O'3-NaNiO2 [C2/m]
functional: Boltzmann equation in the hybrid HSE06
coherence fraction κ_C/κ_L at 300 K (HSE06, BTE): 1.20 %
mean ratio of phonon linewidth to phonon frequency at 300 K from the Boltzmann equation with HSE06 force constants: 1.72 %

hexagonal MoSi2
functional: Boltzmann equation in the hybrid HSE06
coherence fraction κ_C/κ_L at 300 K (HSE06, BTE): 1.37 %
lattice thermal conductivity anisotropy κ_max/κ_min at 300 K (HSE06): 1.56
smallest principal value of the lattice thermal conductivity tensor at 300 K (HSE06): 16.3 W/mK
HSE06 average phonon linewidth-to-frequency ratio at 300 K: 0.4 %
HSE06-BTE ⟨κ_l⟩ at 300 K: 19.34 W/mK
observed: MoSi2 (I4/mmm): thermal conductivity = 48.5 W/(m K) (293 K)

tetragonal Cu2GaBS4 [I-4]
functional: Boltzmann equation in the hybrid HSE06
coherence fraction κ_C/κ_L at 300 K (HSE06, BTE): 1.97 %
κ_ph anisotropy ratio (max/min, 300 K, HSE06-BTE): 1.05
smallest principal value of the lattice thermal conductivity tensor at 300 K (HSE06): 5.83 W/mK
mean ratio of phonon linewidth to phonon frequency at 300 K from the Boltzmann equation with HSE06 force constants: 1.99 %
HSE06-BTE ⟨κ_l⟩ at 300 K: 5.94 W/mK

rhombohedral Li3LuO3 [R-3]
functional: Boltzmann equation in the hybrid HSE06
coherence fraction κ_C/κ_L at 300 K (HSE06, BTE): 13.00 %
κ_ph anisotropy ratio (max/min, 300 K, HSE06-BTE): 1.18
min. principal κ_L (300 K, BTE, HSE06): 3.57 W/mK
mean ratio of phonon linewidth to phonon frequency at 300 K from the Boltzmann equation with HSE06 force constants: 4.30 %
average lattice thermal conductivity at 300 K (HSE06): 4 W/mK

monoclinic Ca2BiF [P2_1/c]
functional: Boltzmann equation in the hybrid HSE06
coherence fraction κ_C/κ_L at 300 K (HSE06, BTE): 16.81 %
κ_ph anisotropy ratio (max/min, 300 K, HSE06-BTE): 1.20
min. principal κ_L (300 K, BTE, HSE06): 1.03 W/mK
mean ratio of phonon linewidth to phonon frequency at 300 K from the Boltzmann equation with HSE06 force constants: 5.00 %
HSE06-BTE ⟨κ_l⟩ at 300 K: 1.14 W/mK
directionally averaged HSE06 κ_L at 300 K with 20 nm grains: 0.673 W/mK

tetragonal Gd4Te7 [P-4m2]
functional: Boltzmann equation in the hybrid HSE06
coherence fraction κ_C/κ_L at 300 K (HSE06, BTE): 20.18 %
mean ratio of phonon linewidth to phonon frequency at 300 K from the Boltzmann equation with HSE06 force constants: 3.46 %

monoclinic Ag3SnAs7 [P2_1/m]
functional: Boltzmann equation in the hybrid HSE06
coherence fraction κ_C/κ_L at 300 K (HSE06, BTE): 6.82 %
lattice thermal conductivity anisotropy κ_max/κ_min at 300 K (HSE06): 1.26
smallest principal value of the lattice thermal conductivity tensor at 300 K (HSE06): 2.00 W/mK
HSE06 average phonon linewidth-to-frequency ratio at 300 K: 2.3 %
HSE06-BTE ⟨κ_l⟩ at 300 K: 2.26 W/mK

Hf3Ni3Sb4 [I-43d]
functional: Boltzmann equation in the hybrid HSE06
coherence fraction κ_C/κ_L at 300 K (HSE06, BTE): 6.30 %
κ_ph anisotropy ratio (max/min, 300 K, HSE06-BTE): 1.00
min. principal κ_L (300 K, BTE, HSE06): 3.30 W/mK
mean ratio of phonon linewidth to phonon frequency at 300 K from the Boltzmann equation with HSE06 force constants: 0.94 %
average lattice thermal conductivity at 300 K (HSE06): 3.3 W/mK
observed: thermal conductivity = 2.7 W/(m K) (polycrystal, 295 K, measured total thermal conductivity)